Task: estimate the DFT-r2SCAN result for the (10-12) surface plane of ScAgPb [P6₃mc, #186].
Answer: r2SCAN molecular adsorption energy of CH₄ -0.25 eV

When ZrPd (Cm) is measured, the formation enthalpy is -122.6 kJ/mol (high-temperature mixing calorimetry at 1400 K).
Task: estimate the DFT-r2SCAN result for CsCl-type ZrPd.
Answer: heat of formation -0.58 eV atom⁻¹

Task: estimate the DFT-PBEsol result for Ag₃ICl₂ [Cmcm, #63].
Answer: volume per atom 22.7 Å³/atom

Q: What does an optimally tuned hybrid (PBE-based) give for Y2CF2 [P-3m1]?
A: The optimally tuned short-range exact-exchange fraction is 15.0 % and the spread of the WF selected for tuning is 3.22 Å².

Task: estimate the r²SCAN+rVV10 result for the (10-10) surface plane of TaSb [P-6m2, #187].
Answer: surface energy σ 0.71 J/m^2

Task: estimate the vdW-DF3-opt2 result for Ac₂BiI₂ [R-3m, #166].
Answer: monolayer ionization potential 3.79 eV, ΔE_vac across an isolated layer 0.00 eV, calculated E_g(monolayer) − E_g(bulk) 0.00 eV and 2D magnetization M_2D of a freestanding layer 0 μB per nm²

Task: estimate the DFT-r2SCAN result for Na₄Lu₃ScO₈ [C2, #5].
Answer: static permittivity ε_s in the screened Coulomb potential of a point charge 15.8

Q: What does r²SCAN+D4 give for 1T-SiTe₂ [P-3m1, #164]?
A: The heat of formation is 0.04 eV atom⁻¹.